First-principles data

orthorhombic W8SiCN6 (Fmm2), uniaxially strained by -3% along [100] by PBEsol => volume 11 Å³/atom
cubic Fe3Ge (Pm-3m) by SevenNet-l3i5 (machine-learned potential) => volume 12 Å³/atom; vs measured: Fe3Ge (P63/mmc): volume = 12.21 Å³/atom (diffraction)
rock-salt YBi (Fm-3m) by PBEsol => volume 30 Å³/atom
orthorhombic ordered HfSn0.5Ge0.5O4 (Cmmm), ε_biax = +0.75% in the (010) plane by r²SCAN => volume 12 Å³/atom
tetragonal ordered Cs0.5Na0.5PbBr3 (P4/mmm), pressure: 1 GPa by PBE => volume 41 Å³/atom
delta-AuSn (P63/mmc) by revTPSS => volume 22 Å³/atom; vs measured: volume = 22.35 Å³/atom (diffraction)
Ca4BiAs (I4mm), at 0.5 GPa by PBE => volume 31 Å³/atom
MnNiSSe (Pmc21), -0.5% uniaxial strain along [100] by PBEsol => volume 17 Å³/atom